Simulation summary

r²SCAN run on NaHgTe in C2/m finished: hole effective mass (harmonic mean over directions) = 0.481 mₑ, arithmetic mean of the Voigt and Reuss shear moduli = 4.85 GPa, E_VRH = 12.76 GPa, ν (Hill average) = 0.317, longitudinal sound speed in the polycrystalline material = 1.764 km/s
r²SCAN run on CaBiSe2Br in #12 finished: avg. 1NN shell distance (Se site) = 2.947 Å
GGA-PBEsol run on Ta4CoNi3Si4 in #25 finished: softest optical mode frequency at q = 0 (negative if unstable) = 45.19 1/cm
GGA-PBEsol run on Na2UO3 in #12 finished: softest optical mode frequency at q = 0 (negative if unstable) = -94.64 1/cm
r²SCAN run on CrCo3Sb4 in P-3m1, spins 120° spiral finished: density of states within about 0.4 eV of the Fermi energy = 0.562 states/eV per atom, maximum atom-resolved spin moment = 3.050 Bohr magnetons
GGA-PBEsol run on L12 TiRh3, ε_biax = +1.2% in the (110) plane finished: average volume per atom = 14.0 Å³ per atom; vs experiment: unstrained TiRh3 (Pm-3m): volume 13.96 Å³/atom (diffraction)
WC run on ZrAuAl in #74 finished: calculated energy band gap = 0.00 eV
PET-OMat-S (machine-learned potential) run on wurtzite HgS finished: compression modulus = 50 GPa; vs experiment: HgS (cinnabar, P3121): bulk modulus 19.4 GPa (diamond-anvil powder XRD)
PET-OMAD-S (machine-learned potential) run on Cu2SnAs2 in #122 finished: softest optical mode frequency at q = 0 (negative if unstable) = -86.43 1/cm
r2SCANh run on CaSbAsO6 in #162 finished: calculated lowest direct band-gap energy E_dir = 4.537 eV
HSE run on TlCaSbCl6 in #149, lattice fixed to that of CsCaSbCl6 finished: calculated lowest direct band-gap energy E_dir = 4.190 eV, hole effective mass (harmonic mean over directions) = 2.408 mₑ
r²SCAN run on MgCu2SiS4 in Pmn21, +1% biaxial strain in the (001) plane finished: hole effective mass (harmonic mean over directions) = 0.934 mₑ
r2SCAN+rVV10 run on Sc3Cu4 in #139, ε_biax = -1.6% in the (001) plane finished: calculated energy band gap = 0.00 eV
HSE run on ScTaFeGe2 in C2/m, on the lattice of ScZrFeGe2 finished: calculated energy band gap = 0.00 eV
PBE0 run on C3H5N9 in #2 finished: calculated lowest direct band-gap energy E_dir = 5.549 eV
TASK run on Ac2SeTeH2 in #164 finished: electron effective mass = 0.34 mₑ
PET-OMat-S (machine-learned potential) run on HfTi2Al2N5 in R-3m finished: compression modulus = 242 GPa
HSEsol run on Ba2SrInO in #123 finished: softest optical mode frequency at q = 0 (negative if unstable) = 54.71 1/cm
r²SCAN run on Sc2FeRu3C2P2 in #8, ε_biax = -1.6% in the (100) plane finished: average volume per atom = 13.0 Å³ per atom
PBEsol+SOC run on NbZrN2 in #187 (remark: doubtful: it includes the strain energy of another functional's geometry) finished: formation enthalpy = -1.57 eV atom⁻¹
GGA-PBEsol run on Nb5Si3 in #140, -1.5% [100] uniaxial strain finished: average volume per atom = 15.7 Å³ per atom; vs experiment: unstrained Nb5Si3 (I4/mcm): volume 16.03 Å³/atom (diffraction)
GGA-PBEsol run on Mg2Cd4Se2S3Te in #8 finished: calculated lowest direct band-gap energy E_dir = 0.804 eV
HSE run on ScRuAl5 in P4/mmm finished: softest optical mode frequency at q = 0 (negative if unstable) = 172.7 1/cm
optB88-vdW run on α-MoB, -3% [001] uniaxial strain finished: density of states within about 0.2 eV of the Fermi energy = 0.335 states/eV per atom
GGA-PBEsol run on Mg2PbZnSe4 in Pm finished: electron effective mass = 0.45 mₑ
GGA-PBEsol run on ZnMoF6 in #139 finished: calculated energy band gap = 0.00 eV
GGA-PBEsol run on NaSnTe2 in #140 finished: formation enthalpy = -0.44 eV atom⁻¹
GGA-PBEsol run on Nd2FeCoO6 in #123 finished: average volume per atom = 10.6 Å³ per atom
GGA-PBEsol run on V7Mo2 in #12 finished: average volume per atom = 13.5 Å³ per atom
GGA-PBEsol run on Mg3N2 in #164 finished: onset of the high-absorption region (α ≥ 10/μm) = 3.124 eV, reflectance R at λ = 589 nm = 20.56 %, refractive index at 589 nm = 2.647, Im(ñ) at 589 nm = 0.169, refractive index at 193 nm = 2.247, Im(ñ) at 193 nm = 1.766; vs experiment: Mg3N2 (Ia-3): refractive index 2.3 (film, at 886 nm, spectroscopic ellipsometry)
PET-OMAD-S (machine-learned potential) run on AgZnTe2 in Amm2 finished: average volume per atom = 29.0 Å³ per atom
rMS-RPBEl run on Bi2Te3O10 in #15 (remark: doubtful: it includes the strain energy of another functional's geometry) finished: formation enthalpy = -0.88 eV atom⁻¹